Computed values

crystal	symmetry	system	functional	remark	result	expt.
Zn3Ba2Si	Fmmm, no. 69	-	DFT (r2SCAN)	-	magnetic moment 0.00 Bohr magnetons per atom	-
InMg2N	Pmmn, no. 59	-	hybrid DFT (HSE06)	-	ρ 4.40 g/cm3; energy relative to competing phases 59 meV per atom	-
Cd2Au3Ba	Pnma, no. 62	(0 1 1) surface	DFT (r2SCAN)	-	γ_surf 0.69 J/m2	-
TaSe5	Cmcm, no. 63	-	rev-vdW-DF2	-	ρ 6.44 g/cm3; energy relative to competing phases 63 meV per atom; electronic density of states at the Fermi level N(E_F) 0.32 per eV per atom	-
Ti3Ca2O8	C2/m, no. 12	(3 1 -1) surface	DFT (r2SCAN)	-	ionisation energy 6.91 eV	-
V3CaO7	Pnma, no. 62	-	r²SCAN+U	-	calculated Kane parameter E_p for the transition across the lowest direct bandgap 0.00 eV; calculated offset of the absorption edge above E_g 0.14 eV; birefringence at a wavelength of 589 nm 0.280; refractive index at a wavelength of 589 nm 2.18	-
SnGa2MgN4	I-42m, no. 121	-	PBEsol, with HSE06's band energies	-	share of electron resistivity from LA and TA phonon scattering (nearest 5%) 15 %; electron momentum relaxation time 190 fs; μ_e (best axis, full e–ph matrix elements) 1800 cm² V⁻¹ s⁻¹; magnitude of the thermoelectric power α for electron doping of 10¹⁸ cm⁻³ within that model 240 μV/K; m*_DOS (electrons, HSE06 bands) 0.18 m0; basal-plane electron mobility (tetragonal, trigonal or hexagonal crystal) 1800 cm² V⁻¹ s⁻¹	-
MgMnSi	P4/nmm	-	DFT (r2SCAN)	-	ρ 3.56 g/cm3; energy relative to competing phases 33 meV per atom; cohesive energy 3.45 eV atom⁻¹; electronic density of states at the Fermi level N(E_F) 0.39 per eV per atom	-
CuAlTe2	I-42d	-	HSE06, on the structure from r²SCAN	-	HSE06 electronic dielectric constant 7.81	-
ordered Mg0.5Hg0.5Se	Pmn21, no. 31	-	HSE06, on the structure from r²SCANh, of the electrons alone, at long wavelengths	-	refractive index from the HSE06 hybrid functional 2.502; birefringence Δn calculated with HSE06 0.087	-
ordered HgTe0.25Se0.5S0.25	I-42m, no. 121	(1 1 4) surface	r²SCAN+rVV10	-	γ_surf 0.32 J/m2	-
NbSe3	P21/m	-	r²SCAN+rVV10	-	E_f -0.80 eV atom⁻¹	-
InBiO4	Cmmm, no. 65	-	r²SCAN+rVV10, for the best-conducting or the mean polarisation	-	photon energy at which the interband ε_2 reaches 1 for the best-conducting or the mean polarization 0.77 eV	-
CaRhAl	Pnma	(201) surface	DFT (r2SCAN)	-	γ_surf 1.11 J/m2	-
Sn3TiO8	Immm, no. 71	-	DFT (r2SCAN)	-	ε_∞ (r2SCAN) 4.63	-
TiBaOF4	Pca21, no. 29	-	hybrid DFT (HSE06)	-	magnetic moment 0.00 Bohr magnetons per atom	-
Cd2Ca5	Ibam, no. 72	-	r²SCAN, for the best-conducting or the mean polarisation	above a zero of ε1 at 3.61 eV that is too damped to count	energy of the lowest-lying plasmon mode for the most conducting or the mean polarization 8.57 eV	-
CoScTe	F-43m	temperature: 300	Boltzmann equation in the hybrid HSE06	-	average κ_L at room temperature (HSE06, BTE) 16.81 W m⁻¹ K⁻¹; lowest directional lattice thermal conductivity at room temperature from the Boltzmann transport equation with HSE06 16.81 W m⁻¹ K⁻¹; lattice thermal conductivity anisotropy ratio κ_max/κ_min at room temperature (BTE, HSE06) 1.00; average fractional linewidth Γ/ω at room temperature from the HSE06 phonon BTE 0.40 %; fractional contribution of the wave-like channel to κ_ph at room temperature (BTE, HSE06 force constants) 0.37 %	-
Al2Zn4Sr3	C2/m, no. 12	-	DFT (r2SCAN)	-	magnetic moment 0.00 Bohr magnetons per atom	-
CaEuTbNbO6	P-1	(010) surface	DFT (r2SCAN)	-	γ_surf 1.25 J/m2	-
trirutile Ta2MgO6	-	-	hybrid DFT (HSE06)	-	volume per atom 11.4 Å3/atom	volume 11.38 Å³/atom (diffraction)
Mo3Ti2	R-3m, no. 166	spin-orbit: if heavy	r²SCAN with the coupling to phonons	-	Sommerfeld constant from r2SCAN with any spin-orbit coupling correction included 18.62 mJ/(mol K²)	-
In2Sb4Se9	P-3c1, no. 165	(01-12) surface	r²SCAN+rVV10	-	γ_surf 0.29 J/m2	-
AuSrP	P63/mmc, no. 194	-	DFT (r2SCAN)	-	magnetic moment 0.00 Bohr magnetons per atom	-